DFT results

| crystal | space group | theory | remark | result | measured |
|---|---|---|---|---|---|
| Rb2PaF7 | C2/c | DFT (r2SCAN) | - | hydrostatic pressure coefficient of the energy gap 8.3 meV/GPa; calculated volumetric deformation potential of the energy gap -0.32 eV; calculated volume deformation potential of the minimum direct band gap -0.38 eV; K 38.4 GPa | - |
| NaZnP | P4/nmm, #129 | DFT (r2SCAN) | - | hydrostatic pressure coefficient of the energy gap 24.4 meV/GPa; calculated volumetric deformation potential of the energy gap -1.20 eV; calculated volume deformation potential of the minimum direct band gap -1.20 eV; K 48.9 GPa | - |
| TiVO<sub>4</sub> | Cm, #8 | r2SCAN+U | - | hydrostatic pressure coefficient of the energy gap -26.3 meV/GPa; calculated volumetric deformation potential of the energy gap 4.41 eV; calculated volume deformation potential of the minimum direct band gap 2.59 eV; d ln μ/d ln V of the magnetic moment μ 0.46; K 167 GPa | - |
| Au<sub>2</sub>SnS<sub>3</sub> | Cmc2<sub>1</sub>, #36 | r2SCAN+rVV10 | - | hydrostatic pressure coefficient of the energy gap -66.1 meV/GPa; calculated volumetric deformation potential of the energy gap 1.33 eV; calculated volume deformation potential of the minimum direct band gap 1.25 eV; K 20.2 GPa | - |
| C<sub>10</sub>H<sub>12</sub>N<sub>4</sub>O<sub>5</sub>S | P1, #1 | r2SCAN+rVV10 | - | hydrostatic pressure coefficient of the energy gap -34.2 meV/GPa; calculated volumetric deformation potential of the energy gap 0.65 eV; calculated volume deformation potential of the minimum direct band gap 0.47 eV; K 18.9 GPa | - |
| CoAs<sub>2</sub>O<sub>6</sub> | P-31m, #162 | r2SCAN+U | - | hydrostatic pressure coefficient of the energy gap 17.3 meV/GPa; calculated volumetric deformation potential of the energy gap -2.72 eV; calculated volume deformation potential of the minimum direct band gap -2.16 eV; d ln μ/d ln V of the magnetic moment μ 0.00; K 157 GPa | - |
| NdP<sub>3</sub>O<sub>9</sub>·3H<sub>2</sub>O | P-6, #174 | DFT (r2SCAN) | 4f levels left out | hydrostatic pressure coefficient of the energy gap 107 meV/GPa; calculated volumetric deformation potential of the energy gap -4.10 eV; calculated volume deformation potential of the minimum direct band gap -4.70 eV; K 38.2 GPa | - |
| Sr<sub>2</sub>GeS<sub>8</sub>O<sub>28</sub> | P2<sub>1</sub>/c, #14 | DFT (r2SCAN) | - | hydrostatic pressure coefficient of the energy gap 40.7 meV/GPa; calculated volumetric deformation potential of the energy gap -0.96 eV; calculated volume deformation potential of the minimum direct band gap -0.96 eV; K 23.5 GPa | - |
| švenekite (CaH<sub>4</sub>As<sub>2</sub>O<sub>8</sub>) | - | DFT (r2SCAN) | - | hydrostatic pressure coefficient of the energy gap 39.4 meV/GPa; calculated volumetric deformation potential of the energy gap -1.65 eV; calculated volume deformation potential of the minimum direct band gap -1.27 eV; K 41.9 GPa | - |
| CaB<sub>3</sub>O<sub>4</sub>(OH)<sub>3</sub> | P2<sub>1</sub>/c, #14 | DFT (r2SCAN) | - | hydrostatic pressure coefficient of the energy gap 119 meV/GPa; calculated volumetric deformation potential of the energy gap -7.60 eV; calculated volume deformation potential of the minimum direct band gap -7.60 eV; K 64.1 GPa | - |
| Yb<sub>2</sub>(C<sub>2</sub>O<sub>4</sub>)(HPO<sub>3</sub>)<sub>2</sub>·4H<sub>2</sub>O | P-1, #2 | DFT (r2SCAN) | - | hydrostatic pressure coefficient of the energy gap 38.3 meV/GPa; calculated volumetric deformation potential of the energy gap -1.74 eV; calculated volume deformation potential of the minimum direct band gap -1.74 eV; d ln μ/d ln V of the magnetic moment μ 0.02; K 45.3 GPa | - |
| Ba<sub>4</sub>As<sub>2</sub>S | I-42d, #122 | r2SCAN+rVV10 | - | hydrostatic pressure coefficient of the energy gap -50.2 meV/GPa; calculated volumetric deformation potential of the energy gap 1.74 eV; calculated volume deformation potential of the minimum direct band gap 1.53 eV; K 34.7 GPa | - |
| TiP<sub>2</sub>S<sub>6</sub> | Fdd2, #43 | DFT (r2SCAN) | - | hydrostatic pressure coefficient of the energy gap -63.3 meV/GPa; calculated volumetric deformation potential of the energy gap 0.70 eV; calculated volume deformation potential of the minimum direct band gap 0.73 eV; K 11.0 GPa | - |
| RbBi(SCN)4 | P21212 | DFT (r2SCAN) | - | hydrostatic pressure coefficient of the energy gap -144 meV/GPa; calculated volumetric deformation potential of the energy gap 1.67 eV; calculated volume deformation potential of the minimum direct band gap 1.26 eV; K 11.6 GPa | - |
| NdEuCuS<sub>3</sub> | Pnma, #62 | DFT (r2SCAN) | 4f levels left out; 4f moments left out | hydrostatic pressure coefficient of the energy gap -3.4 meV/GPa; calculated volumetric deformation potential of the energy gap 0.24 eV; calculated volume deformation potential of the minimum direct band gap 0.22 eV; d ln μ/d ln V of the magnetic moment μ 0.05; K 71.9 GPa | - |
| CaLaNS | R3m, #160 | DFT (r2SCAN) | - | hydrostatic pressure coefficient of the energy gap -24.4 meV/GPa; calculated volumetric deformation potential of the energy gap 2.05 eV; calculated volume deformation potential of the minimum direct band gap 2.03 eV; K 84.2 GPa | - |
| Rb<sub>8</sub>As<sub>2</sub>Se | Immm, #71 | r2SCAN+rVV10 | - | hydrostatic pressure coefficient of the energy gap 122 meV/GPa; calculated volumetric deformation potential of the energy gap -1.80 eV; calculated volume deformation potential of the minimum direct band gap -2.45 eV; K 14.7 GPa | - |
| Sb<sub>2</sub>O<sub>2</sub>(Se<sub>2</sub>O<sub>5</sub>)(SeO<sub>3</sub>)<sub>2</sub> | Pc, #7 | DFT (r2SCAN) | - | hydrostatic pressure coefficient of the energy gap 73.6 meV/GPa; calculated volumetric deformation potential of the energy gap -3.13 eV; calculated volume deformation potential of the minimum direct band gap -3.13 eV; K 42.5 GPa | - |
| C<sub>4</sub>H<sub>8</sub>K<sub>2</sub>N<sub>4</sub>NiO<sub>10</sub> | P2<sub>1</sub>/c, #14 | r2SCAN+U+rVV10 | - | hydrostatic pressure coefficient of the energy gap 2.8 meV/GPa; calculated volumetric deformation potential of the energy gap -0.08 eV; calculated volume deformation potential of the minimum direct band gap -0.18 eV; K 27.0 GPa | - |
| α-Cr<sub>2</sub>O<sub>3</sub> | - | r2SCAN+U | - | hydrostatic pressure coefficient of the energy gap 6.6 meV/GPa; calculated volumetric deformation potential of the energy gap -1.53 eV; calculated volume deformation potential of the minimum direct band gap -1.70 eV; d ln μ/d ln V of the magnetic moment μ 0.29; K 233 GPa | bulk modulus 234 GPa |
| AlAsO<sub>4</sub> | C222<sub>1</sub>, #20 | DFT (r2SCAN) | - | hydrostatic pressure coefficient of the energy gap 8.3 meV/GPa; calculated volumetric deformation potential of the energy gap -0.13 eV; calculated volume deformation potential of the minimum direct band gap -0.13 eV; K 15.1 GPa | AlAsO4 (low-quartz type, P3121): bulk modulus 36 GPa (single crystal, single-crystal X-ray diffraction in diamond-anvil cell) |
| Sr<sub>3</sub>RhO<sub>6</sub> | R-3, #148 | DFT (r2SCAN) | - | hydrostatic pressure coefficient of the energy gap 7.2 meV/GPa; calculated volumetric deformation potential of the energy gap -0.70 eV; calculated volume deformation potential of the minimum direct band gap -0.87 eV; d ln μ/d ln V of the magnetic moment μ 0.11; K 97.2 GPa | - |
| inverse spinel MgFe<sub>2</sub>O<sub>4</sub> | Imma, #74 | r2SCAN+U | - | hydrostatic pressure coefficient of the energy gap -8.0 meV/GPa; calculated volumetric deformation potential of the energy gap 1.46 eV; calculated volume deformation potential of the minimum direct band gap 0.84 eV; d ln μ/d ln V of the magnetic moment μ 0.12; K 184 GPa | MgFe2O4 (alloy, Fd-3m): bulk modulus 176.3 GPa (ultrasonics at 300 MPa) |
| CuC<sub>10</sub>N<sub>2</sub>H<sub>6</sub>I<sub>4</sub>Cl<sub>2</sub> | P-1, #2 | r2SCAN+rVV10 | - | hydrostatic pressure coefficient of the energy gap 2.8 meV/GPa; calculated volumetric deformation potential of the energy gap -0.03 eV; calculated volume deformation potential of the minimum direct band gap 1.78 eV; K 9.9 GPa | - |